Calculated properties

At the DFT (LDA) level, BiC3Ti4 (space group R-3m) shows a N(E) within ~0.2 eV of EF of 0.704 states/eV per atom.

At the DFT (LDA) level, PdTe5 (space group P2/m) shows a N(E) within ~0.2 eV of EF of 0.421 states/eV per atom.

At the hybrid DFT (HSE06) level, the (001) surface of PdAu3In (space group Cmcm) (7.9 Å film) shows a N(E) within ~0.2 eV of EF of 0.280 states/eV per atom.

At the DFT (r2SCAN) level, AlMgNiRu (space group F-43m) shows a N(E) within ~0.2 eV of EF of 0.363 states/eV per atom and an average Fermi velocity of 6.441 10⁵ m/s.

According to OFR2, a (100) film of Fe2Pd8Ag (about 13 Å thick (on the ordered crystal's own axes)) has a N(E) within ~0.2 eV of EF of 0.738 states/eV per atom, a spin polarization P close to the Fermi level of -39.67 % and a maximum atom-resolved spin moment of 3.412 μB.

At the r2SCAN+rVV10+SOC level, AlCNbZr (space group P-3m1) shows a N(E) within ~0.2 eV of EF of 0.328 states/eV per atom.

According to DFT (LDA), Cu2Pt3W (space group P4/mmm) has a N(E) within ~0.2 eV of EF of 0.583 states/eV per atom.

According to PBEsol+SOC, L21 AlMn2Ti(110) (4.2 Å film) (remark: doubtful) has a N(E) within ~0.2 eV of EF of 1.074 states/eV per atom, a maximum atom-resolved spin moment of 2.657 μB and a largest magnitude of the atomic orbital moment μL of 0.016 μB.

At the hybrid DFT (HSE06) level, a slab model of the (10-10) surface of Co2Ga3RhZr3 (about 12 Å thick (on the ordered crystal's own axes), with Mn for the outermost Co) (remark: doubtful: the result may owe much to the strain of another method's geometry) shows a N(E) within ~0.2 eV of EF of 0.445 states/eV per atom, a spin polarization P close to the Fermi level of -8.39 % and a maximum atom-resolved spin moment of 3.176 μB.

At the DFT-PBEsol level, V2AlC (vanadium aluminum carbide) (space group R3m) shows a N(E) within ~0.2 eV of EF of 0.528 states/eV per atom, an average Fermi velocity of 3.228 10⁵ m/s, a polycrystalline shear modulus in the Voigt-Reuss-Hill approximation of 138.1 GPa, an E_VRH of 330.4 GPa, a C11 of 358.4 GPa and a C12 of 76.97 GPa. In the lab, V2AlC (P63/mmc) shows a shear modulus of 116 GPa (polycrystal, ultrasonic speeds of sound) and a Young's modulus of 235 GPa.

According to r2SCAN+SOC, AlAuTa2(110) (space group P4mm) (4.0 Å film) has a N(E) within ~0.2 eV of EF of 0.858 states/eV per atom.

At the DFT (LDA) level, AgAlCu2(110) (space group P4mm) (6.5 Å film) (remark: doubtful: the k-mesh, or the interpolation on it, may be too coarse) shows a N(E) within ~0.2 eV of EF of 0.335 states/eV per atom.

At the r2SCAN+rVV10 level, an isolated sheet of Mo2NbSSe5 (space group Cm) (1 layer) shows a N(E) within ~0.2 eV of EF of 0.374 states/eV per atom.

According to mBEEF, Ag2Al4Cu(010) (space group Imm2) (9.6 Å film) (remark: doubtful: the cell's symmetry or starting geometry may have kept it from a lower structure) has a N(E) within ~0.2 eV of EF of 0.386 states/eV per atom.

At the SOGGA level, HfZn3Zr2 (space group P4/mmm) shows a N(E) within ~0.2 eV of EF of 0.252 states/eV per atom.

According to SCAN+rVV10, NbPd(101) (space group P4/mmm) (13.8 Å film) has a N(E) within ~0.2 eV of EF of 0.837 states/eV per atom.